Calculated properties

| formula | space group | case | method | remark | result | measured |
|---|---|---|---|---|---|---|
| CuCoAl₂ | Fm3̄m, no. 225 | - | DFT-LDA | - | lowest ω_opt(Γ) (< 0 if imaginary) 167.9 1/cm | - |
| GST | Cm, no. 8 | +2% equibiaxial strain in (001) | DFT (PBE) | - | average volume per atom 33.3 Å³/atom | - |
| CuAu-ordered In₀.₅Ga₀.₅P | P4̄m2, no. 115 | - | PBE+D3(BJ) | - | average volume per atom 22.9 Å³/atom | - |
| MgSnO₂ | P4/nmm, no. 129 | - | DFT (PBE) | - | energy relative to the Imma ordering -22.50 meV per atom | - |
| Ga₂Al₂PAs₃ | Cm, no. 8 | under uniaxial strain of -1% in the [100] direction | DFT (PBEsol) | - | longest P bond length in the first coordination shell 2.393 Å; ⟨ε_⊥⟩ 0.215 % | - |
| ilmenite-type MnNiO₃ | R3̄, no. 148 | under uniaxial strain of +1.5% in the [11̄00] direction | DFT (PBE) | not the ground state | calculated band-gap energy 0.24 eV | MnNiO3 (rhombohedral, R-3): band gap = 2.2 eV (nanostructure, UV-visible absorption) |
| indium monosulfide | C2/m, no. 12 | - | PBE+D3(BJ) | - | total energy with respect to the P63/mmc structure -15.18 meV per atom | - |
| AlScTa₂O₈ | P2, no. 3 | under uniaxial strain of +1% in the [001] direction | DFT (PBEsol) | - | hole conductivity effective mass (directional harmonic mean) 1.944 m₀; strain energy per atom 0.787 meV per atom; uniaxial stress (tension positive) 2.569 GPa | - |